Calculated properties

When Pt3PdGe2Si2 (Pm) (-0.75% biaxial strain in the (010) plane) is calculated with r2SCAN+rVV10, the density of states within about 0.2 eV of the Fermi energy is 0.242 states/eV per atom. We ran DFT (PBEsol) on KSrNbTaO6 (F-43m) (on the lattice of KSrNbBiO6) and found that its density of states within about 0.2 eV of the Fermi energy is 0.205 states/eV per atom. When a sheet of PdNb2S3Se3 is calculated with r2SCAN meta-GGA, the density of states within about 0.2 eV of the Fermi energy is 0.154 states/eV per atom. When tetragonal RuPd (P4/mmm) (cell parameters taken from NiRu) is calculated with DFT (PBE), the density of states within about 0.2 eV of the Fermi energy is 1.241 states/eV per atom, the mean Fermi velocity ⟨vF⟩ is 4.906 10⁵ m/s, the GH is 200.5 GPa, the polycrystalline Young's modulus (Hill) is 529.5 GPa, the elastic tensor component C11 is 733.3 GPa and the elastic tensor component C12 is 324.4 GPa. When tetragonal Ni3Pd3CoMn (P-4m2) (biaxial ε∥ = +1.5%, (100) plane) is calculated with DFT (PBEsol), the density of states within about 0.2 eV of the Fermi energy is 1.143 states/eV per atom, the spin polarisation near the Fermi level is -63.41 %, the maximum site-projected spin moment is 3.509 μ_B, the strain energy is 3.175 meV atom⁻¹ and the mean in-plane stress σ∥ (positive = tensile) is 2.700 GPa. When orthorhombic NiPtV (Imm2) is calculated with rSCAN, the density of states within about 0.2 eV of the Fermi energy is 0.803 states/eV per atom and the mean Fermi velocity ⟨vF⟩ is 3.629 10⁵ m/s. When cubic Zn2Ge (Fd-3m) (cell parameters taken from Au2Ge) is calculated with r2SCAN meta-GGA (remark: doubtful), the density of states within about 0.2 eV of the Fermi energy is 0.339 states/eV per atom. When cubic Sr2FeWO6 (strontium iron tungstate) (Fm-3m) is calculated with DFT (PBEsol), the density of states within about 0.2 eV of the Fermi energy is 0.186 states/eV per atom, the spin polarisation near the Fermi level is -99.99 % and the maximum site-projected spin moment is 3.623 μ_B. In experiments on Sr2FeWO6 (P21/c), the ordered moment is 3.86 μB (for Fe, 10 K, neutron powder diffraction). We ran DFT (PBEsol) on bcc strontium (biaxial ε∥ = -0.8%, (001) plane) and found that its density of states within about 0.2 eV of the Fermi energy is 1.123 states/eV per atom, its strain energy is 0.114 meV atom⁻¹ and its mean in-plane stress σ∥ (positive = tensile) is -0.048 GPa. When monoclinic Pd4GeSi (C2/m) (pressure: 6 GPa) is calculated with DFT (PBE), the density of states within about 0.2 eV of the Fermi energy is 0.351 states/eV per atom. We ran r2SCAN meta-GGA on cubic In (indium) (I-43d) (biaxial ε∥ = -2%, (001) plane) (remark: doubtful: the k-mesh, or the interpolation on it, may be too coarse) and found that its density of states within about 0.2 eV of the Fermi energy is 0.466 states/eV per atom. We ran DFT (PBE) on MgAl2CGe (P3m1) and found that its density of states within about 0.2 eV of the Fermi energy is 0.200 states/eV per atom.